DFT results

In2AlGaAsSb3 (Amm2) (+1.8% shear strain between [001] and [010]) was studied in HSEsol (remark: doubtful: the step to a band edge, which was taken from another method's bands, may not hold here), where its calculated energy gap equals 0.00 eV.
monoclinic PtPdNi₂Si₄ (Pm) (under biaxial strain of +1% in the (010) plane) was studied in LAK, where its calculated energy gap equals 0.00 eV.
Within HSE06@PBE, monoclinic ordered Hf₀.₇₅Zr₀.₂₅S₂ (C2/m) ([001] axis strained by +3%, remaining dimensions unchanged) is found to have a calculated energy gap of 1.78 eV.
NaCl-type potassium bromide was studied in r²SCAN, where its calculated energy gap equals 5.07 eV. In experiments on it, the band gap is 7.4 eV (rock salt, mostly low-temperature values).
Within GW (G0W0@PBE), lithium fluoride is found to have a calculated energy gap of 14.29 eV. When it is measured, the band gap is 13.7 eV (single crystal, direct).
Ni2CN (P4/mmm) (on the lattice of V2CN) was studied in LDA, where its calculated energy gap equals 0.00 eV.
Within GW (G0W0@PBE), tetragonal ordered Zr₀.₅Ti₀.₅O₂ (P4̄m2) (under an applied pressure of 10 GPa) is found to have a calculated energy gap of 3.90 eV. When Zr0.5Ti0.5O2 (alloy, Pbcn) at ambient pressure is measured, the band gap is 3.65 eV (diffuse reflectance at room temperature).
Within PW91, monoclinic ordered Hf₀.₅Ti₀.₅O₂ (Pc) is found to have a calculated energy gap of 2.84 eV. Measurements on Hf0.5Ti0.5O2 (orthorhombic, Pbcn) find an optical gap of 3.42 eV (film, annealed, indirect allowed transition, XPS Hf:Ti 0.38:0.62, optical absorption).